DFT results

| formula | symmetry | method | remark | E_f [eV per atom] | experiment |
|---|---|---|---|---|---|
| IrS2 | Pnma | DFT-r2SCAN | - | -0.53 | formation enthalpy -133.1 kJ/mol (298.15 K) |
| CsCl-type ScIr | - | DFT-HSE06 | - | -1.20 | formation enthalpy -180 kJ/mol (give or take 0.031, by direct synthesis calorimetry) |
| 2H-SnS2 | - | SCAN | - | -0.45 | formation enthalpy -167 kJ/mol (298 K) |
| A15 Zr3Au | - | HSE06, corrected for spin-orbit coupling | - | -0.38 | - |
| Cs2HgSn3S8 | P2_12_12_1, orthorhombic | HSE06+D3 | - | -0.75 | - |
| C15 LaRu2 | - | PBE0 | - | -0.12 | - |
| α-MoO3 | Pnma | revPBE+D3 | D3 may have made this false | -1.82 | formation enthalpy -180.3 kcal/mol (orthorhombic MoO3 type, 298 K) |
| sphalerite-type CdTe | - | SCAN | - | -0.49 | formation enthalpy -24 kcal/mol (300 K) |
| ScAu2 | I4/mmm | DFT-HSE06 | - | -0.85 | formation enthalpy -250.2 kJ/mol (high-temperature direct synthesis calorimetry) |
| rock-salt PbTe | - | DFT-HSE06 | - | -0.48 | formation enthalpy -70.7 kJ/mol (298 K) |
| rock-salt EuTe | - | PBE+D3 | - | -1.72 | formation enthalpy -2.021 eV/atom |
| Na2ZnSn2S6 | Fdd2, orthorhombic | BLYP | - | -0.75 | - |
| chalcopyrite ZnGeP2 | - | AM05 | - | -0.21 | formation enthalpy -96.7 kJ/mol |
| Li2Mo2O5(SeO3)2 | Pmn21 | revPBE+D3 | - | -1.52 | - |
| LiClO4 | Pnma | revPBE+D3 | - | -0.54 | formation enthalpy -380.74 kJ/mol (298.15 K) |
| CoPdO2 delafossite | - | optB88-vdW | - | -1.07 | - |
| KAg2PS4 | I-42m, tetragonal | BLYP | - | -0.51 | - |
| orthorhombic LaRhO3 | - | r2SCAN+rVV10 | - | -2.45 | - |
| tetragonal BiOBr | P4/nmm | DFT-PBEsol | - | -1.18 | formation enthalpy -297 kJ/mol |
| tetragonal BiOCl | P4/nmm | DFT-HSE06 | - | -1.23 | formation enthalpy -367.2 kJ/mol |
| rock-salt UO | - | B3LYP | - | -2.74 | - |
| SnNb2O6 | C2/c, monoclinic | MS2 | - | -2.44 | - |
| spinel Co3O4 | - | DFT-HSE06 | - | -1.46 | formation enthalpy -891 kJ/mol |
| Ba3P3O10Cl | Pca21 | PBE0 | - | -2.85 | - |